Calculated properties

Calculations on α-KHF2 [#140] with r2SCAN+rVV10 (remark: without LO-TO splitting) yield an ω_max(Γ) of 1377 1/cm. In experiments on KHF2 (I4/mcm), the highest zone-centre phonon is 1450 cm⁻¹ (infrared absorption between 90 and 293 K).
Calculations on Tl2Cd2(SO4)3 [P213] with PBE0 yield a calculated energy gap of 6.8 eV.
Calculations on Mn15Si26 [I-42d] with rev-vdW-DF2 yield a mean atomic volume of 12 Å³/atom. In experiments on it, the volume is 12.18 Å³/atom (diffraction).
Calculations on perovskite KZnF3 with r2SCAN+rVV10 yield a polycrystalline shear modulus G of 41.5 GPa, a Young's modulus (isotropic average) of 108 GPa, a Poisson's ratio (polycrystalline average) of 0.297, an elastic stiffness coefficient c11 of 153 GPa, an elastic stiffness coefficient c12 of 56.2 GPa and an elastic stiffness coefficient c13 of 56.2 GPa. In the lab, it shows a shear modulus of 39.2 GPa (Voigt average of measured elastic constants), a Poisson's ratio of 0.289 (cubic perovskite, 295 K, Hill average of measured single-crystal elastic constants, ultrasonic pulse), a C11 of 134.5 GPa and a C12 of 52.7 GPa.
With LAK, we obtain for TiNiSb [F-43m] a unit-cell edge length a of 6.004 Å. In the lab, TiNiSb (F-43m) shows a = 5.878 Å (diffraction).
Calculations on rutile-type MnF2 with r2SCAN+U (remark: the highest polar mode's) yield a transverse optical phonon frequency at the Γ point of 358 1/cm.
With PET-OMATPES (a learned potential that was trained on r2SCAN), at its own relaxed structure and not DFT's, we obtain for C15 YIr2 [#227] a mean atomic volume of 18 Å³/atom. Experimentally, it has a volume of 17.58 Å³/atom (diffraction).
With LDA, we obtain for Sr3Cr2O8 [R-3m] a net magnetic moment μ of 0.2 μB/atom. As measured, Sr3Cr2O8 (monoclinic, orbitally ordered, C2/c) has a saturation moment per atom of 0.1515 μB (single crystal, in a saturating field, 1.5 K, pulsed high-field magnetisation).
Calculations on szomolnokite (FeSO4·H2O) [C2/c] with B3LYP yield an elastic stiffness coefficient c33 of 62.6 GPa, an elastic stiffness coefficient c44 of 23.3 GPa and an elastic stiffness coefficient c66 of 32.5 GPa.
With PBEsol, we obtain for Eu3Sb4S9 [#62] a unit-cell edge length a of 15.964 Å, a lattice constant b of 3.972 Å and a lattice constant c of 23.288 Å. In experiments on it, a = 16.495, b = 4.031, c = 23.843 Å (diffraction, on the paper's own axes).
With r2SCAN, we obtain for HoRh2 [#227] a mean atomic volume of 17 Å³/atom. Measurements on HoRh2 (Fd-3m) find a volume of 17.06 Å³/atom (diffraction).
Calculations on CeCo3B2 [P6/mmm] with optB86b-vdW yield a net magnetic moment μ of 0.0 μB/atom.
Calculations on LiClO4 [#62] with PBEsol yield a mean atomic volume of 12 Å³/atom. Experiment gives LiClO4 (Pnma) a volume of 12.05 Å³/atom (diffraction).
With RPBE, we obtain for LiAlSi2O6 [#15] a formation energy from the elements of -2.6 eV per atom. Measurements on LiAlSi2O6 (C2/c) find a formation enthalpy of -3055 kJ/mol (α-spodumene).
Calculations on Cr2(SO4)3 [R-3] with HSE06 yield a formation energy from the elements of -1.7 eV per atom. In experiments on it, the formation enthalpy is -3025 kJ/mol (298 K).
Calculations on EuMg2Sb2 [#164] with r2SCANh (remark: in its own antiferromagnetic order) yield a net magnetic moment μ of 0.0 μB/atom. Experiment gives it a saturation moment per atom of 1.4 μB (trigonal CaAl2Si2-type, single crystal, in a saturating field, 1.8 K, isothermal magnetization up to 5.5 T).